DFT results

With PBEsol, we obtain for MoZn4Cd2 [I4/mmm, No. 139] a single-crystal elastic constant C44 of 64.87 GPa, a Poisson's ratio from the Hill-averaged bulk and shear moduli of 0.295, a longitudinal wave speed cL in a polycrystal of 4.522 km/s, a shear sound speed (polycrystalline) of 2.436 km/s and an elastic Debye temperature θD of 312.6 K.
With SevenNet-0 (machine-learned potential), we obtain for V2Pd3Pt3 [Pmmm, No. 47] a ΔHf of -0.38 eV atom⁻¹.
With HSE12, we obtain for LaPtPb2Si [I4mm] (+2.4% uniaxial strain along [110]) a density of states N(E) averaged over approximately EF ± 0.2 eV of 0.240 states/eV per atom.
With HSE06+BSE, we obtain for Xe [P63/mmc, No. 194] an electron–hole binding energy of the lowest direct excitonic state of 1.533 eV, an optical gap (lowest bright exciton) of 5.849 eV and a n at 589 nm including e–h interaction of 1.596. When Xe (solid, Fm-3m) is measured, the exciton binding energy is 1 eV (Frenkel exciton, gap minus lowest exciton energy) and the refractive index is 1.49 (at 488 nm, 60 K).
With r²SCAN+rVV10, we obtain for PbSnO3 [C2/m] (-0.75% biaxial strain in the (001) plane) a length of lattice vector a of 14.12 Å, a lattice constant b of 3.225 Å, a lattice constant c of 7.601 Å, a mass density of 8.243 g/cm³, a mean nearest-neighbour distance of 2.097 Å and a shortest Sn–neighbor distance in the first coordination shell of 2.038 Å. In the lab, unstrained PbSnO3 (phase not stated) shows a density of 8.1 g/cm³.
With TM, we obtain for IrSbTe [P213, No. 198] (biaxially strained by +2% in the (111) plane) a directionally averaged hole effective mass (harmonic mean) of 0.276 mₑ.
With PBEsol, we obtain for Cr4Al11 [P-1, No. 2] (+1.2% uniaxial strain parallel to [100]) a density of states N(E) averaged over approximately EF ± 0.4 eV of 0.564 states/eV per atom, a spin polarisation near the Fermi level of -19.46 %, a maximum spin magnetic moment on a single atom of 1.529 Bohr magnetons, a strain-induced change in total energy of 1.057 meV/atom and a uniaxial normal stress (compression negative) of 2.119 GPa.
Calculations on Sr2Cu2O5 [Pbam, No. 55] (-3% uniaxial strain parallel to [001]) with r2SCAN yield a length of lattice vector a of 5.532 Å, a lattice constant b of 11.02 Å, a lattice constant c of 3.592 Å, a mass density of 5.797 g/cm³, a mean nearest-neighbour distance of 2.015 Å and a shortest O–neighbor distance in the first coordination shell of 1.841 Å. In the lab, Sr2Cu2O5 (Pbam) shows a = 5.424, b = 10.837, c = 3.731 Å (powder X-ray diffraction, on the paper's own axes).
With HSE06, we obtain for Ge3Se2Te [P2/m, No. 10] a calculated energy gap of 0.00 eV.
With PET-MAD-S 1.6 (machine-learned potential), we obtain for Ca2AuGaSe4 [I-42m, No. 121] a ΔHf of -1.15 eV atom⁻¹.
Calculations on Co4Pt3Ni [Immm, No. 71] with PBEsol yield a ΔHf of -0.07 eV atom⁻¹.
With SevenNet-0 (machine-learned potential), we obtain for ordered Sn0.5Ge0.25Si0.25O2 [I-4, No. 82] a single-crystal elastic constant C44 of 25.50 GPa, a Poisson's ratio from the Hill-averaged bulk and shear moduli of 0.389, a longitudinal wave speed cL in a polycrystal of 6.205 km/s, a shear sound speed (polycrystalline) of 2.647 km/s and an elastic Debye temperature θD of 407.1 K.